We ran HSE06@PBE on BaPbHf2O6 in P4/mmm, No. 123 and found that its calculated smallest direct gap is 4.862 eV. We ran PBE+D3(BJ) on a nanosheet of ZnCl2 (+1% in-plane biaxial strain) and found that its calculated smallest direct gap is 4.600 eV. When CsKH6SnO6 in R3 (+2% biaxial strain in the (0001) plane) is calculated with DFT-LDA, the calculated smallest direct gap is 3.488 eV. When chalcopyrite CuInS2 in I-42d, No. 122 is calculated with HSE06 hybrid DFT, the calculated smallest direct gap is 0.706 eV. Experimentally, it has a band gap of 1.53 eV (bulk). When OsTeSe in Pmn2_1, No. 31 (lattice fixed to that of FeTeSe) is calculated with GW (G0W0@PBE), the calculated smallest direct gap is 1.220 eV. We ran HSE03 on Li2O in Pn-3m and found that its calculated smallest direct gap is 4.679 eV. When CsSnI2Br in P4/mmm is calculated with r2SCAN meta-GGA, the calculated smallest direct gap is 0.481 eV. Experiment gives CsSnI2Br (alloy, Pm-3m) a band gap of 1.37 eV (film, optical absorption onset). When Li2TaNbO6 in Amm2 (at 10 GPa) is calculated with PBE0@PBE, the calculated smallest direct gap is 6.101 eV. When SnPtS4 in P2/m, No. 10 is calculated with HSE06@PBE, the calculated smallest direct gap is 1.683 eV. When ZnGa6SiN8 in Pm, No. 6 (P = 12 GPa) is calculated with PBE0@PBE, the calculated smallest direct gap is 4.256 eV. When ZnSnO2 in P4mm, No. 99 is calculated with HSE06@PBE, the calculated smallest direct gap is 2.490 eV. When W2Mo2S3Se5 in Cm, No. 8 (-1% (100) biaxial strain) is calculated with GFN1-xTB (tight binding), the calculated smallest direct gap is 1.656 eV. We ran GGA-PBE on paraelectric LiNbO3 and found that its calculated smallest direct gap is 2.694 eV. In the lab, LiNbO3 (R3c) shows a smallest direct gap of 4.3 eV (single crystal, 298 K, direct transition). When SnSi2Ge3 in I-4m2, No. 119 ((001) in-plane biaxial strain of +3%, no out-of-plane cell relaxation) is calculated with HSE06 hybrid DFT, the calculated smallest direct gap is 0.627 eV. When KBe2BO3F2 in R32, No. 155 (starting from the C2 structure) is calculated with PBE0@PBE, the calculated smallest direct gap is 8.837 eV. Measurements on it find an optical gap of 9.7 eV (7 K, lowest). When Ga4TeSe3 in P3m1, No. 156 (uniaxially strained by +0.75% along [1-100]) is calculated with HSE06@PBE, the calculated smallest direct gap is 1.019 eV.